Calculated properties

* B3AlN4 (space group P3m1): r2SCANh calculated VBM–CBM gap 4.9 eV
* wurtzite AlN (space group P63mc), -2% biaxial strain in the (0001) plane: DFT-PBEsol mean atomic volume 10 Å³/atom; vs measured: unstrained AlN (P63mc): volume = 10.43 Å³/atom (diffraction)
* CuAu-I Ga0.5Al0.5As, ε_[001] = -0.8%, uniaxial: AM05 mean atomic volume 23 Å³/atom
* VNb (space group Pm-3m): DFT-PBEsol (remark: without LO-TO splitting) highest Γ-point phonon frequency 246 cm^-1